Experimentally, bulk GeO2 (hexagonal, quartz type, P3121) has a band gap of 6.6 eV. Within HSE06@PBE, the (0001) surface of quartz-type GeO2 (9.5 Å film) is found to have a theoretical band gap Eg of 5.49 eV.
Within PBE+D3, the (010) surface of AuCuSn2 in Pnnm (10.9 Å film) is found to have a theoretical band gap Eg of 0.00 eV.
Experimentally, HfSe2 (P-3m1) has a band gap of 1.1 eV. Within PBE, 1T-HfSe2 in P-3m1 is found to have a theoretical band gap Eg of 0.26 eV.
Measurements on ZrS2 (1T octahedral layered, P-3m1) find a band gap of 1.68 eV. ZrS2 (zirconium sulfide) in P2_1/c was studied in HSE06@PBE, where its theoretical band gap Eg equals 1.55 eV.
A freestanding sheet of SrHfTe6 (strontium hafnium telluride) in Amm2 (2 layers) was studied in LDA+SOC, where its theoretical band gap Eg equals 0.00 eV.
Within PBEsol+D3(BJ), a freestanding sheet of portlandite CaH2O2 (3 layers) is found to have a theoretical band gap Eg of 3.75 eV.
Measurements on GaSe (monolayer, P-6m2) find a band gap of 3.5 eV (monolayer, film, scanning tunnelling spectroscopy). A freestanding sheet of epsilon-GaSe (1 layer) was studied in PBE0@PBE, where its theoretical band gap Eg equals 3.55 eV.
calcite (CaCO3) was studied in PBE0@PBE, where its theoretical band gap Eg equals 7.93 eV.
A freestanding sheet of WMo2S3Se3 in Cm (2 layers) was studied in LAK, where its theoretical band gap Eg equals 1.24 eV.
The (100) surface of NbW in Cmmm (6.5 Å film) was studied in PBE, where its theoretical band gap Eg equals 0.00 eV.
The (010) surface of VTaO4 (vanadium tantalum oxide) in Cmmm (6.7 Å film) was studied in PBE, where its theoretical band gap Eg equals 0.00 eV.
BaZnPF in P4/nmm was studied in PBE, where its theoretical band gap Eg equals 0.45 eV.
InSiGeNbO8 in I-4m2 was studied in HSE06@PBE, where its theoretical band gap Eg equals 5.00 eV.
Within PBE, the (010) surface of Fe2SiP in Pmc2_1 (5.9 Å film) (remark: doubtful) is found to have a theoretical band gap Eg of 0.00 eV.
BaSrHfTiO6 in Pmmm was studied in B3LYP, where its theoretical band gap Eg equals 4.09 eV.
Sn3GeS7Se in P3m1 was studied in HSE06, where its theoretical band gap Eg equals 0.86 eV.